Calculated properties

Ga2Ir2La in #129 by PET-OMat-S (machine-learned potential) -> volume 19 Å^3/atom
TaLaN2O in #69, initially C2/m by DFT (LDA) -> volume 13 Å^3/atom
CuPtCo5 in #107 by hybrid DFT (HSE06) (remark: doubtful: the cell isn't fully relaxed) -> volume 12 Å^3/atom
PtZr3Hf3Sb2 in #189 by PET-OMat-S (machine-learned potential) -> volume 22 Å^3/atom
ScZn2LiO4 in #121 by MACE-MPA-0 (machine-learned potential) -> volume 12 Å^3/atom
RuCu8 in #139 by GFN1-xTB (tight binding) -> volume 14 Å^3/atom
Be2BO3H in #167, (0001)-plane biaxial strain: +1.5% by hybrid DFT (HSE06) -> volume 10 Å^3/atom
Zn4MnSe4Te in I-4 by PET-OMat-S (machine-learned potential) -> volume 25 Å^3/atom
Al6NiPtTi4 in #44, (001)-plane biaxial strain: +0.5% by MACE-MPA-0 (machine-learned potential) -> volume 15 Å^3/atom
Ti2S3Te in P3m1 by rVV10 -> volume 22 Å^3/atom
BaAg5 in P6/mmm by DFT (r2SCAN) -> volume 23 Å^3/atom; vs measured: volume = 21.94 Å³/atom (diffraction)
Pb3CaGe2O8 in #5, -0.5% axial strain in the [010] direction by hybrid DFT (HSE06) -> volume 15 Å^3/atom
Ga4In3SbAs6 in #8 by DFT (r2SCAN) -> volume 26 Å^3/atom
SbNS2F6 in #12, at 4 GPa by rev-vdW-DF2 -> volume 14 Å^3/atom
Zr2LaKO6 in #38 by MACE-MPA-0 (machine-learned potential) -> volume 15 Å^3/atom
PbBiIn2Zr12 in #202 by PET-MAD-S 1.6 (machine-learned potential) -> volume 23 Å^3/atom
Cu2KCsC4 in #123, (001)-plane biaxial strain: +1.5% by hybrid DFT (HSE06) -> volume 27 Å^3/atom
C2Cl16Si6 in #2 by r2SCAN+rVV10 -> volume 24 Å^3/atom
B2 AlIr, (111)-plane biaxial strain: -0.75% by DFT (LDA) -> volume 13 Å^3/atom
Al3In2N3P2 in #160, -1.5% axial strain in the [0001] direction by DFT (r2SCAN) -> volume 16 Å^3/atom
C18H10F3NO6S4 in #2, at 3 GPa by HSE06+D3(BJ) -> volume 10 Å^3/atom; vs measured: C18H10F3NO6S4 (P-1) at ambient pressure: volume = 11.74 Å³/atom (300 K, diffraction)
Ga2InS3 in #12 by PBEsol+D3(BJ) -> volume 22 Å^3/atom
GeSiC in #109 by hybrid DFT (HSE06) -> volume 14 Å^3/atom
Ca2Sr2Sb2Se in #139 by PET-OMAD-S (machine-learned potential) -> volume 34 Å^3/atom
V in #229 by DFT (r2SCAN) -> volume 13 Å^3/atom; vs measured: volume = 13.89 Å³/atom (diffraction)
Al3Sc4N7 in #160 by PET-OMAD-S (machine-learned potential) -> volume 10 Å^3/atom
NiBa2P2 in #139 by PET-OMat-S (machine-learned potential) -> volume 32 Å^3/atom
TiCs4O4 in #12 by DFT (PBEsol) -> volume 24 Å^3/atom
Bi2O3 in #159, (0001)-plane biaxial strain: -3.6% by MACE-MPA-0 (machine-learned potential) -> volume 16 Å^3/atom; vs measured: unstrained Bi2O3 (P-421c): volume = 16.88 Å³/atom (diffraction)
Bi2FeCaO6 in #146 by DFT (r2SCAN) -> volume 13 Å^3/atom
C3H12GaN in #160 by r2SCAN+D3(BJ) -> volume 9 Å^3/atom; vs measured: volume = 9.78 Å³/atom (150 K, diffraction)
Ga4NiGdGe2 in #166 by MACE-MPA-0 (machine-learned potential) -> volume 19 Å^3/atom